Compound & Space group & Case & Theory & Remark & Result & experiment \\
\hline
arsenic (As) & Cmce & - & PBE+D3 & - & density of states within about 0.4 eV of the Fermi level 0.092 states/eV per atom & - \\
RuNiSi2 & P21 & - & GGA-PBEsol & - & volume 12.0 Å³ per atom & - \\
ordered Sn$_{0.2}$Ge$_{0.8}$Se & Cm & - & GGA-PBEsol & - & shortest distance from Se to its first shell of neighbours 2.659 Å; longest distance from Se to its first shell of neighbours 3.042 Å & - \\
Sc2SeTe2 & - & sheet, +2% uniaxial strain in its plane, at right angles to a shortest lattice vector & r²SCAN & - & electron affinity 4.67 eV & - \\
TiTaRuCu & F$\bar{4}$3m & - & PET-OMAD-S (machine-learned potential) & - & elastic constant C11 177.7 GPa; elastic constant C12 190.4 GPa; elastic constant C44 45.66 GPa & - \\
SnCSi & Cm & - & PET-OMAD-S (machine-learned potential) & - & bulk modulus 105 GPa & - \\
SnPtS$_{3}$Se & - & nanosheet, uniaxially strained by +3% along a shortest lattice vector & PBE0@PBE & - & calculated band gap 2.79 eV & - \\
ordered Ge$_{0.5}$Si$_{0.5}$O$_{2}$ & Cmmm & - & PET-OMat-S (machine-learned potential) & - & lowest optical phonon at the zone centre (negative if imaginary) 138.1 cm⁻¹ & - \\
ordered Ta$_{0.5}$Nb$_{0.5}$C & P$\bar{6}$m2 & uniaxially strained by +3% along [11$\bar{2}$0] & r²SCAN & - & density of states within about 0.2 eV of the Fermi level 0.416 states/eV per atom; mean Fermi velocity 6.329 10⁵ m/s & - \\
Sn$_{5}$Si$_{7}$ & Cm & - & GGA-PBE & doubtful: the gap is so narrow that the bands may be inverted & hole mass (harmonic mean over directions) 0.123 m_e & - \\
boehmite (HAlO$_{2}$) & Cmc2$_{1}$ & (010) plane strained biaxially by +0.8% & PBE+D3(BJ) & - & volume 8.1 Å³ per atom & unstrained HAlO2 (Cmc21): volume 8.16 Å³/atom (diffraction) \\
ScGaAlN$_{3}$ & Imm2 & - & PET-MAD-S 1.6 (machine-learned potential) & - & lowest optical phonon at the zone centre (negative if imaginary) 152.9 cm⁻¹ & - \\
CoNiGe & P3m1 & constrained to the PdNiGe lattice & r²SCAN & - & magnetic moment 0.48 μB per atom & - \\
TiVGe2Si2 & C2 & - & r²SCAN & - & density of states within about 0.2 eV of the Fermi level 0.332 states/eV per atom & - \\
GdNiGa$_{2}$ & Cmmm & - & GGA-PBE & - & density of states within about 0.2 eV of the Fermi level 0.588 states/eV per atom; spin polarisation near the Fermi level -3.85 %; largest spin moment on one atom 6.806 μB & - \\
cubic boron arsenide & F$\bar{4}$3m & - & DFT-LDA & - & hole mass (harmonic mean over directions) 0.234 m_e & - \\